DFT results

potassium lithium bismuth antimonide K4Li2BiSb (space group No. 51), (100) facet; HSE06, with the vacuum from r2SCAN+rVV10; HSE06 E_vac − E_VBM at the most stable surface 1.94 eV; electron affinity (EA) from the HSE06 hybrid functional 0.90 eV
Os3Pd layer on the (0001) face of osmium held at 350 °C and 100 Pa; PBE (remark: counted from water less hydrogen); energy of adsorbed oxygen -0.43 eV
Pb solute in Ag at T = 375 °C; PBEsol; impurity–vacancy binding energy 0.256 eV; frequency prefactor 1.63 THz
Na4Th3Te8 (space group R-3m); HSE06; computed band gap Eg 1.4 eV
Zn2Th5As2N6 (space group No. 166); r²SCAN; enthalpy of formation -1.5 eV per atom
LaEr2S3F3 (space group No. 129); r²SCAN; average volume per atom 17 Å³ per atom
GdTaO4 (space group P2/c); r²SCAN; density ρ 8.81 g/cm^3; formation energy ΔEcp relative to the most competing phases -63 meV/atom; cohesive energy per atom 7.40 eV per atom
strontium calcium oxide SrCa3O4 (space group No. 139); r²SCAN; enthalpy of formation -3.1 eV per atom
cotunnite tantalum oxynitride; r²SCAN; enthalpy of formation -1.9 eV per atom
LiSr2NI2 (space group No. 164); r2SCAN+rVV10; net magnetization 0.0 μ_B/atom
BaCN2 (barium cyanamide) (space group No. 140); HSE06; computed band gap Eg 3.9 eV
yttrium tin fluoride YSnF7 (space group No. 14); r²SCAN; average volume per atom 15 Å³ per atom [experiment: YSnF7 (P21): volume 14.43 Å³/atom (293 K, diffraction)]
3C-SiC NV⁻ colour centre with C+C in side positions, Sn in a back position and strain components of (+2, +0.6, 0)%; PBE spin-spin tensor; D 1278 MHz; zero-field splitting parameter E 633 MHz
CsVTeO5 (space group P21/c); r²SCAN; density ρ 3.95 g/cm^3; formation energy ΔEcp relative to the most competing phases -2 meV/atom; cohesive energy per atom 4.72 eV per atom
intermetallic NaPaIr2 (110) (space group No. 225); r²SCAN; vacuum work function 3.3 eV
KInClF3 (space group Cmcm); r2SCAN+rVV10 (remark: or more); hole effective mass in the heaviest direction 50 m0
Zn2ThGe4O12 (space group No. 125); r²SCAN; average volume per atom 12 Å³ per atom
KSi3P3 (space group No. 31); HSE06; computed band gap Eg 1.6 eV
Ca2Pt3Ga (space group R-3m); r²SCAN; net magnetization 0.0 μ_B/atom
fourfold-coordinated vacancy adjacent to Sr in HfO2 at Δμ(O) = −3 eV; r2SCAN (Freysoldt) (remark: Fermi level 2 eV below the conduction edge); ΔEf 3.61 eV
GdTeI (space group Pmmn); r2SCAN+rVV10; net magnetization 0.0 μ_B/atom
LaPtGeSi2 (space group No. 129); PBEsol; average volume per atom 18 Å³ per atom
vanadium gallium germanide V4GaGe3 (space group No. 140); LDA; density ρ 7.66 g/cm^3; DOS(EF) 0.76 per eV per atom
KLaS2 (potassium lanthanum sulfide) (space group No. 166); r2SCAN, with faces that PET-OMat relaxed and DFT didn't; nanoparticle formation energy at a size of 5 nm, from slabs relaxed only with a machine-learned interatomic potential -2.113 eV per atom
intermetallic RuAl6 (space group No. 63); r²SCAN; density ρ 4.02 g/cm^3; formation energy ΔEcp relative to the most competing phases 0 meV/atom; cohesive energy per atom 4.32 eV per atom; DOS(EF) 0.26 per eV per atom
lithium copper titanium selenide LiCu3TiSe4 (space group No. 215); DD-r2SCANH with spin-orbit coupling; smallest vertical gap relative to the band gap Eg, both from DD-r2SCANH 0.48 eV
rubidium tantalum tungsten oxide RbTaWO6 (space group No. 46); r²SCAN; net magnetization 0.0 μ_B/atom
intermetallic NiPtBe2 (110) (space group No. 225), non-spin-polarized; PBE; vacuum work function 5.2 eV
Cs2NiF6 (cesium hexafluoronickelate(IV)) (space group No. 225); r²SCAN; r2SCAN electronic dielectric constant 2.26
LiPt3 (space group Pm-3m); PBE; enthalpy of formation -0.4 eV per atom
scandium silver oxide Sc3AgO (space group No. 221), (100) facet; r²SCAN; surface energy 1.3 J/m²
sodium calcium scandium bromide NaCaScBr6 (space group No. 9); r2SCAN+rVV10; enthalpy of formation -2.0 eV per atom